Crystal & Space group & Case & Functional & Remark & Result & measured \\
\hline
GaScO3 & No. 12 & - & r2SCAN & - & cell volume per atom 11.1 Å^3/atom & - \\
ordered In0.5Al0.5N & No. 156 & - & PBEsol+D3(BJ) & - & calculated electronic band gap 0.91 eV & In0.5Al0.5N (alloy, wurtzite, P63mc): optical gap 2.56 eV (film, sputtered on sapphire, degenerate n-type 10^20-10^21 cm-3, Burstein-Moss shifted) \\
Cd2FeDy4Li & No. 166 & - & SevenNet-l3i5 (machine-learned potential) & - & lowest zone-center optical phonon frequency (negative if imaginary) 35.35 1/cm & - \\
CuEuP & No. 194 & - & PBE & - & magnetic moment 2.34 μ_B/atom & - \\
TiRu2Ir & P4/mmm & - & PBE & - & D(E) averaged from about 0.2 eV below to about 0.2 eV above E_F 1.103 states/eV per atom; average Fermi velocity 3.458 10⁵ m/s & - \\
rock-salt CsF & - & - & PBE+SOC & - & cell volume per atom 27.8 Å^3/atom & volume 27.11 Å³/atom (diffraction) \\
B2 AlRu & No. 221 & - & PET-MAD-S 1.6 (machine-learned potential) & without LO-TO splitting & top zone-centre optical mode 320 1/cm & - \\
Al3Ru3Ti2 & No. 115 & -1.6% biaxial strain in the (100) plane & PBE & - & unit-cell edge length c 8.025 Å; theoretical density 6.872 g/cm3; mean NN distance 2.651 Å; shortest bond length from Ti to its first coordination sphere 2.609 Å; maximum first-shell Ti–neighbour separation r_max 2.939 Å; strain component in the direction normal to (100) 2.341 % & - \\
Mg & Fm-3m & - & AM05 & - & cell volume per atom 22.6 Å^3/atom & Mg (P63/mmc): volume 23.79 Å³/atom (diffraction) \\
ZrSiC2 & No. 156 & - & rSCAN & doubtful: it includes the strain energy of another functional's geometry & enthalpy of formation -0.16 eV per atom & - \\
In2YN3 & No. 164 & - & LDA & - & calculated minimum direct energy gap 0.992 eV & - \\
B2 RuV & Pm-3m & - & LDA & - & bulk modulus 288 GPa & - \\
Sn2GeSiO8 & No. 10 & +3% biaxial strain in the (001) plane & HSE06@PBE & - & calculated minimum direct energy gap 2.919 eV & - \\
PbGe3 & No. 156 & - & rSCAN & - & calculated electronic band gap 0.00 eV & - \\
In2ScP2As & No. 187 & at 1.5 GPa & PBE+D3(BJ) & - & cell parameter a 4.400 Å; unit-cell edge length c 9.238 Å; theoretical density 4.411 g/cm3; mean NN distance 2.540 Å; shortest bond length from P to its first coordination sphere 2.540 Å; maximum first-shell P–neighbour separation r_max 2.783 Å & - \\
NbTa2Si6 & No. 21 & +0.8% biaxial strain in the (001) plane & PBEsol & - & D(E) averaged from about 0.2 eV below to about 0.2 eV above E_F 0.360 states/eV per atom & - \\
AlV2Ti2N3 & No. 186 & at 4 GPa & PBE & - & cell parameter a 2.942 Å; unit-cell edge length c 22.80 Å; theoretical density 5.181 g/cm3; mean NN distance 2.124 Å; shortest bond length from Ti to its first coordination sphere 2.015 Å; maximum first-shell Ti–neighbour separation r_max 2.120 Å & - \\
TaWSe2Te2 & No. 156 & at 4 GPa & rev-vdW-DF2 & - & D(E) averaged from about 0.2 eV below to about 0.2 eV above E_F 0.566 states/eV per atom & - \\
AlMgSe2I & No. 10 & - & TPSS & without LO-TO splitting & top zone-centre optical mode 371 1/cm & - \\
InGaP2 & P3m1 & - & TPSS & - & calculated minimum direct energy gap 0.783 eV & Ga0.5In0.5P (alloy, F-43m): band gap 1.85 eV (direct) \\
ordered Ge0.5Si2.5N4 & No. 82 & +2.25% biaxial strain in the (100) plane & PET-MAD-S 1.6 (machine-learned potential) & - & E_strained − E_unstrained 11.13 meV/atom; average in-plane stress (tensile positive) 8.135 GPa & - \\
FeMnAs & No. 189 & +1.5% biaxial strain in the (10-10) plane & PBE & doubtful & D(E) averaged from about 0.2 eV below to about 0.2 eV above E_F 0.456 states/eV per atom; spin polarization near E_F -23.31 % & - \\
rock-salt LaSb & - & - & RPBE & without LO-TO splitting & top zone-centre optical mode 112 1/cm & - \\
ordered Ge0.25Si0.75O2 & No. 12 & +1% uniaxial strain along [001] & PBEsol & - & electron effective mass m* 0.43 mₑ & - \\
Sn2Pd3Au3 & No. 6 & - & PBEsol & - & total DOS at the Fermi energy 0.418 states/eV per atom & - \\
ordered Si0.5Ge0.5 & No. 51 & - & LDA & - & cell volume per atom 21.1 Å^3/atom & - \\
PbHgSeTe & R3m & - & PET-OMat-S (machine-learned potential) & - & lowest zone-center optical phonon frequency (negative if imaginary) 35.64 1/cm & - \\
CaCl2-type CaBr2 & - & - & HSE06@PBE & - & calculated electronic band gap 5.97 eV & - \\
ordered Hf0.5Zr0.5C & No. 123 & -4.5% uniaxial strain along [100] & PBEsol & - & D(E) averaged from about 0.2 eV below to about 0.2 eV above E_F 0.139 states/eV per atom & - \\
FeNa2O3 & No. 36 & +0.5% biaxial strain in the (001) plane & revTPSS & - & hole effective mass (harmonic mean over directions) 1.958 mₑ; maximum atom-resolved spin moment 2.746 μB & - \\
HgCd2S2Se & No. 156 & - & Stillinger-Weber (force field) & - & G_VRH 31.69 GPa; E_Hill 80.83 GPa; elastic stiffness coefficient c11 106.2 GPa; elastic stiffness coefficient c12 39.12 GPa; elastic stiffness coefficient c13 35.20 GPa; elastic stiffness coefficient c33 108.0 GPa & - \\
MoLa2SbS2 & No. 115 & - & PBE & - & theoretical density 6.222 g/cm3; mean NN distance 2.870 Å; cell parameter a 3.981 Å; unit-cell edge length c 9.423 Å; average distance from the S site to its 4 nearest neighbors 2.897 Å & - \\